Computed values

| Crystal | Space group | System | Functional | Remark | Result | measured |
|---|---|---|---|---|---|---|
| orthorhombic SrGe2B2O8 | Pnma | - | r²SCAN | - | magnetic moment 0.00 μB/atom | - |
| tetragonal Pd7GaAs2(101) surface | I4/mmm | - | r²SCAN | - | surface energy 1.13 J/m2 | - |
| tetragonal Ti3GeO8 | P-4m2 | - | r²SCAN | - | bulk modulus 201 GPa | - |
| cubic Co3Ga7 | Im-3m | - | r²SCAN | - | volume 14.7 Å³/atom | - |
| tetragonal GaTi17O36 | I-4m2 | - | r²SCAN | - | formation energy -3.22 eV/atom | - |
| tetragonal AcAsS(001) surface | P4mm | - | r²SCAN | - | surface energy 0.56 J/m2 | - |
| orthorhombic PtAl3 | Cmcm | - | r²SCAN | - | volume 16.8 Å³/atom | - |
| RbSc4FeIrTe2 | P4/mmm | - | r²SCAN | - | shear modulus 22 GPa; Young's modulus 56 GPa | - |
| rock-salt YN | Fm-3m | (100) surface | r²SCAN | - | ionization potential 3.33 eV | - |
| monoclinic Gd12Al12O35 | Pm | - | r²SCAN | - | formation energy -3.52 eV/atom | - |
| Rb2Lu2Ti3O10 | Pbca | - | r²SCAN | - | formation energy -3.26 eV/atom | - |
| monoclinic CsHf8Nb8Si16Sb9Te7 | Cm | - | r2SCAN+rVV10 | - | formation energy -0.62 eV/atom | - |
| triclinic SnGeO2F4 | P-1 | - | r2SCAN+rVV10 | - | volume 11.5 Å³/atom | - |
| monoclinic LiC6H4O3N·H2O | P2_1/c | - | r2SCAN+D4 | - | density 1.60 g/cm³; energy above competing phases 257 meV/atom | - |
| NaHf4Cu2Si4P2Se2Cl | I4/mmm | - | r2SCAN+rVV10 | - | magnetic moment 0.00 μB/atom | - |
| orthorhombic Rb2Zn3S4 | Ibam | P on the S site (P_S) | the study of a defect (r2SCAN+rVV10, against HSE06's band edges) | - | defect's formation energy in mid-gap, under the growth that favours it 0.83 eV | - |
| hexagonal Fe3Pt | P6_3/mmc | - | r²SCAN | - | volume 13.2 Å³/atom | Fe3Pt (Pm-3m): volume = 12.97 Å³/atom (diffraction) |
| HfRh6Ga5 | Cmmm | - | r²SCAN | - | bulk modulus 209 GPa | - |
| tetragonal Ga2SeO6 | P4_2/mnm | - | HSE | - | computed band gap 2.35 eV | - |
| cubic Zr3MoN4 | Pm-3m | - | r²SCAN | - | formation energy -1.50 eV/atom | - |
| triclinic WPF5 | P-1 | - | r²SCAN | - | volume 17.3 Å³/atom | - |
| monoclinic CsTa14W2Si16N40 | C2 | - | r²SCAN | the magnetic order is undecided | largest atomic moment 0.05 μB; magnetisation 0.03 T; size of the spin polarisation at Fermi level 50 % | - |
| NaHf4N5 | Immm | - | r²SCAN | - | formation energy -1.76 eV/atom | - |
| monoclinic Ni6B5 | C2/c | - | r²SCAN | - | density 7.54 g/cm³; energy above competing phases 8 meV/atom; cohesive energy 5.61 eV/atom; states at Fermi level 0.38 per eV per atom | - |